Calculated properties

According to DFT (PBEsol), Fe2CoMn3 [P2/m] (at 4 GPa) has a magnetic moment of 0.0 μ_B/atom.

At the r2SCAN meta-GGA level, LuCoGa5 [P4/mmm] (uniaxial strain ∥ [110]: +1.6%) shows a computed bandgap energy of 0.0 eV. Measurements on unstrained LuCoGa5 (P4/mmm) find a band gap of 0 eV (a metal, no gap).

According to PET-OMat-S (machine-learned potential), Cs2RbIrO6 [Fm-3m] has a V/N of 21 Å3/atom.

At the MACE-MPA-0 (machine-learned potential) level, Pd8Cd [I4/mmm] shows a C44 of 72.33 GPa, a Poisson's ratio νH in the Hill approximation of 0.350, a vL (polycrystal) of 4.197 km s⁻¹, a transverse elastic wave velocity in the polycrystal of 2.014 km s⁻¹ and a Debye temperature derived from elastic moduli of 267.9 K.

According to DFT (PBEsol), hexaboron monoxide [R-3m] has a computed minimum direct band gap of 1.842 eV.

At the DFT (PBEsol) level, Fe2CoPd3Ni2 [R3m] (at 3 GPa) shows a magnetic moment of 1.2 μ_B/atom.

At the r2SCAN meta-GGA level, T′-phase lanthanum copper oxide shows an optical reflectance for 589 nm light of 7.606 %, an index of refraction at 589 nm of 1.715, a k (589 nm) of 0.231, an index of refraction at 193 nm of 2.389 and a k (193 nm) of 0.999.

According to r2SCAN meta-GGA, CsNbCl3 [P63/mmc] (remark: doubtful: a missing or small moment may come from starting with too little spin, or none) has a density of states within about 0.2 eV of the Fermi energy of 0.365 states/eV per atom.